With MACE-MPA-0 (machine-learned potential), we obtain for rhombohedral Bi$_2$Se$_3$ (R-3m) (at 2 GPa) a mean atomic volume of 26.8 Å3/atom. When Bi2Se3 (R-3m) at ambient pressure is measured, the volume is 28.38 Å³/atom (diffraction).
Calculations on cubic Pt$_7$Ni (Fm-3m) (uniaxial strain ε = -1% along [111]) with DFT (PBEsol) yield a mean atomic volume of 14.5 Å3/atom.
With r2SCAN meta-GGA, we obtain for triclinic BaPb (P-1) (constrained to the BaGa lattice) an average nearest-neighbor distance of 3.208 Å and an average distance from the Pb site to its 2 nearest neighbors of 3.104 Å.
Calculations on trigonal NaLiZnTe$_2$ (P3m1) (+3% biaxial strain parallel to (0001)) with HSE06 hybrid DFT yield an out-of-plane strain normal to (0001) of -2.006 %.
Calculations on LaYO3 (P2/c) with SevenNet-0 (machine-learned potential) yield a mean atomic volume of 15.2 Å3/atom.
With rev-vdW-DF2, we obtain for monoclinic TiMnTe$_4$ (C2/m) (+0.8% biaxial strain parallel to (100)) a calculated band gap E$_g$ of 0.00 eV.
Calculations on RbSnTe2 (I4/mcm) (on the lattice of KSnTe2) with optB86b-vdW yield an electronic density of states near the Fermi level (within about 0.2 eV) of 0.325 states/eV per atom.
Calculations on monoclinic W$_2$Mo$_2$NbCrC$_6$ (Cm) (-3.6% biaxial strain parallel to (001)) with HISS yield a mean atomic volume of 9.5 Å3/atom.
Calculations on orthorhombic perovskite MgTiO$_3$ with evGW@r2SCAN yield an optical transition energy (median) of 8.817 eV.
Calculations on tetragonal Hf$_2$Ir$_2$Co$_2$InPb (P-4m2) with OFR2 yield a net magnetization of 0.40 μ_B/atom.
With DFT-LDA, we obtain for NaCl-type NpS a net magnetization of 1.77 μ_B/atom.
Calculations on monoclinic Ta$_4$SeS$_{11}$ (Pm) with r2SCAN+D3(BJ) yield an a-axis lattice constant of 9.469 Å, a b-axis lattice constant of 3.394 Å, a c-axis length of 9.821 Å, a density of 6.355 g/cm^3, an average nearest-neighbor distance of 2.469 Å and a lattice parameter β (conventional cell) of 107.0 °.